crystal & space group & system & experiment & method & remark & result \\
\hline
Li2HgSiS3Se & Cm & - & - & DFT-PBEsol & - & computed smallest valence-to-conduction band gap at the same k-point 1.813 eV \\
hexagonal CuMn4C2As & P-6m2, no. 187 & in the unit cell of Mn4AuC2As & - & PBEsol+DMFT & - & largest long-lived d-shell local moment in the paramagnetic state 2.479 μ_B; instantaneous d-shell moment (maximum over sites) 2.929 μ_B \\
thortveitite-type Mg2As2O7 & - & +2% uniaxial strain parallel to [010] & - & DFT-HSE06 & - & strong optical absorption onset E_onset at 10 μm⁻¹ 6.534 eV; power reflection coefficient at 589 nm 6.713 %; real part of the complex refractive index at 589 nm 1.699; optical constant k at λ = 589 nm 0.000; real part of the complex refractive index at 193 nm 2.026; optical constant k at λ = 193 nm 0.131 \\
monoclinic AlIn5P6 & Pm, no. 6 & - & - & DFT-HSE06 & - & average distance from the P site to its 4 nearest neighbors 2.523 angstrom \\
IrBO3 & R-3c & - & - & DFT-HSE06 & - & mean atomic volume 9.2 A^3/atom \\
tetragonal Li2Tl2SeTe & P4mm, no. 99 & - & - & SevenNet-0 (machine-learned potential) & - & mean atomic volume 26.0 A^3/atom \\
tetragonal SnZrHf2O8 & I-42m, no. 121 & - & - & SevenNet-0 (machine-learned potential) & - & lowest optical-branch frequency at the BZ center (negative for an imaginary mode) -43.08 cm⁻¹ \\
orthorhombic HfCaN2 & Pmmn, no. 59 & - & - & HLE17 & - & hole effective mass (harmonic mean over directions) 0.722 m0 \\
rhombohedral Sn3CdS3Te & R3m, no. 160 & - & - & DFT-HSE06 & - & computed bandgap 1.23 eV \\
monoclinic Ca2SiS4 & P21/m, no. 11 & - & - & revTPSS & - & computed smallest valence-to-conduction band gap at the same k-point 2.906 eV \\
rhombohedral WSi4C5 & R3m, no. 160 & - & - & GFN1-xTB (tight binding) & without LO-TO splitting & top zone-centre optical mode 779 cm⁻¹ \\
monoclinic AuAsSe & P21/m, no. 11 & at 1.5 GPa & - & DFT-r2SCAN & doubtful & minimum distance from Se to its nearest neighbors 2.621 angstrom; maximum first-shell Se–neighbour separation r_max 3.108 angstrom \\
Sc2NiAlO6 & R3 & - & - & mBEEF & - & net spin moment 0.10 μB per atom \\
tetragonal PdSc2Sb3 & P-4m2, no. 115 & - & - & DFT-r2SCAN & - & B0 83 GPa \\
Sr4PbTe5 & I4/mmm & - & - & SevenNet-l3i5 (machine-learned potential) & - & Voigt–Reuss–Hill shear modulus 15.74 GPa; polycrystalline Young's modulus (Hill) 40.57 GPa; elastic tensor component C11 52.08 GPa; elastic tensor component C12 29.98 GPa; elastic tensor component C13 13.44 GPa; elastic tensor component C33 69.58 GPa \\
triclinic C6H12N2S4 & P-1, no. 2 & - & - & PBEsol+D3(BJ) & - & Voigt–Reuss–Hill shear modulus 9.33 GPa; polycrystalline Young's modulus (Hill) 23.97 GPa; νH 0.285 \\
orthorhombic NiCo3MoSi7 & Pmm2, no. 25 & - & - & PET-OMat-S (machine-learned potential) & - & Voigt–Reuss–Hill shear modulus 66.66 GPa; polycrystalline Young's modulus (Hill) 176.0 GPa; νH 0.320; isotropic aggregate VP 6.781 km/s; vt (polycrystal) 3.486 km/s; elastic Debye temperature θD 490.3 K \\
tetragonal Ni5Co3 & P4/mmm, no. 123 & - & - & DFT-PBEsol & - & isotropic aggregate VP 6.507 km/s; vt (polycrystal) 3.595 km/s; elastic Debye temperature θD 546.5 K \\
monoclinic CrW3O12 & Cm, no. 8 & at 5 GPa & - & DFT-HSE06 & - & computed bandgap 2.21 eV \\
monoclinic HgZn4S2Te3 & Cm, no. 8 & - & - & Stillinger-Weber (force field) & - & B0 75 GPa \\
monoclinic NbWVS6 & Cm, no. 8 & - & - & rev-vdW-DF2 & - & mean atomic volume 17.9 A^3/atom \\
hexagonal K6AsBi & P-6m2, no. 187 & (10-10) plane strained biaxially by +1%, remaining dimensions unchanged & - & SevenNet-l3i5 (machine-learned potential) & - & strain energy per atom 0.661 meV/atom; mean in-plane stress σ∥ (positive = tensile) 0.244 GPa \\
V5Se2 & I4/mmm & - & - & DFT (LDA) & doubtful: it includes the strain energy of another functional's geometry & formation energy per atom -0.39 eV/atom \\
orthorhombic S & Pnnm, no. 58 & - & - & r2SCAN+D3(BJ) & - & hole effective mass (harmonic mean over directions) 1.135 m0 \\
rhombohedral MnCd3Te4 & R3m, no. 160 & ferromagnetic (0001) sheets with alternating magnetization & - & DFT-PBEsol & - & mean atomic volume 33.2 A^3/atom \\
monoclinic C6H8N2O3 & C2/c, no. 15 & - & volume 9.15 Å³/atom (120 K, diffraction) & rVV10 & - & mean atomic volume 8.9 A^3/atom \\
triclinic MgS2O7 & P-1, no. 2 & - & - & DFT-r2SCAN & - & computed smallest valence-to-conduction band gap at the same k-point 6.464 eV \\
hexagonal Al5FeY3 & P-62m, no. 189 & - & - & DFT-PBEsol & not the ground state & average DOS within approximately ±0.2 eV of the Fermi level 0.827 states/eV per atom; DOS spin polarization near EF -50.28 %; largest local spin magnetic moment μ_spin 1.251 μ_B; K_MCA (> 0 for an easy axis) 0.299 MJ/m³; orbital moment m_orb of the most strongly magnetic element 0.131 μ_B; Voigt–Reuss–Hill shear modulus 56.63 GPa \\
orthorhombic BiLi9Sb2 & Immm, no. 71 & - & - & DFT-PBEsol & - & mean atomic volume 17.5 A^3/atom \\
tetragonal NiSr2O2Cl2 & I4/mmm, no. 139 & ferromagnetic (110) sheets with alternating magnetization & - & DFT-PBEsol & - & mean atomic volume 17.0 A^3/atom \\
Hf2BiN & R3m & - & - & AM05 & - & average DOS within approximately ±0.2 eV of the Fermi level 0.459 states/eV per atom; mean carrier speed at the Fermi energy 5.455 10⁵ m/s \\
tetragonal Mn2LaSr2O7 & I4mm, no. 107 & ferromagnetic (110) sheets with alternating magnetization & - & DFT-r2SCAN & - & mean atomic volume 12.4 A^3/atom \\